With Stillinger-Weber (force field), we obtain for ordered CdS0.75Se0.25 (space group Cm, no. 8) a mean atomic volume of 26 Å³/atom.
Calculations on Ta5Al (space group Cmmm, no. 65) with r2SCAN-L yield a mean atomic volume of 18 Å³/atom.
With PBEsol, we obtain for B2NP (space group R3m, no. 160) (-0.75% (0001) biaxial strain) a mean atomic volume of 9 Å³/atom.
With LDA, we obtain for Ir2In2B (space group Immm) a mean atomic volume of 15 Å³/atom.
With r2SCAN, we obtain for Ta2W3Ni (space group R-3m, no. 166) a mean atomic volume of 16 Å³/atom.
With r2SCAN, we obtain for InGa4As2Sb3 (space group Imm2, no. 44) (+2% (001) biaxial strain) a mean atomic volume of 28 Å³/atom.
With r2SCAN, we obtain for W2B (space group I4/mcm) (+3% uniaxial strain along [100]) a mean atomic volume of 12 Å³/atom. Experimentally, unstrained W2B (I4/mcm) has a volume of 12.26 Å³/atom (diffraction).
Calculations on YAuS2 (space group P2/m, no. 10) with PET-OMAD-S (machine-learned potential) yield a mean atomic volume of 23 Å³/atom.
Calculations on ScInGa2N4 (space group P3m1) (at 4.5 GPa) with PBEsol yield a mean atomic volume of 13 Å³/atom.
With PET-OMAD-S (machine-learned potential), we obtain for ordered Ge0.75Si0.25C (space group Pm, no. 6) a mean atomic volume of 12 Å³/atom.
Calculations on YRu2GeSi (space group Fmm2) with SevenNet-l3i5 (machine-learned potential) yield a mean atomic volume of 17 Å³/atom.
With BEEF-vdW, we obtain for Cu2GeSTe2 (space group Imm2, no. 44) a mean atomic volume of 25 Å³/atom.
Calculations on Mg6Cu2AuBi3 (space group Immm, no. 71) with PBEsol yield a mean atomic volume of 22 Å³/atom.
Calculations on spinel Ge2SiN4 (+1% (111) biaxial strain) with r2SCAN yield a mean atomic volume of 9 Å³/atom.
With PBEsol, we obtain for Ca2IrZnC (space group P4/mmm, no. 123) a mean atomic volume of 19 Å³/atom.
Calculations on CsVOBrCl3 (space group P1, no. 1) (-2% (100) biaxial strain) with PBEsol yield a mean atomic volume of 28 Å³/atom.